Calculated properties

compound  symmetry  system  theory  result  experimental value
hexagonal PbMgSe₂  P-6m2  constrained to the PbCdSe₂ lattice  PBE+D3(BJ)  calculated band gap 0.00 eV  -
orthorhombic PdFeCoNi  Pmm2  -  MACE-MPA-0 (machine-learned potential)  volume 12.5 Å³/atom  -
tetragonal PbHfN₂  P4/nmm  constrained to the PbTiN₂ lattice  PBEsol  mean electron mass 0.19 m_e  -
rhombohedral InAlO₃  R32  -  r2SCAN  mean electron mass 0.29 m_e  -
monoclinic Cu₂Ag₅In₃  Pm  external pressure of 1.5 GPa  PBE  volume 18.8 Å³/atom  -
monoclinic MnFe₇  P2/m  -  PBE  volume 11.4 Å³/atom  -
HfSnO4  P21/c  +1% uniaxial strain along [001]  HSE06@PBE  calculated band gap 4.33 eV  -
bcc Sn  Im-3m  external pressure of 0.5 GPa  LDA  volume 26.0 Å³/atom  Sn (I41/amd) at ambient pressure: volume 27.05 Å³/atom (diffraction)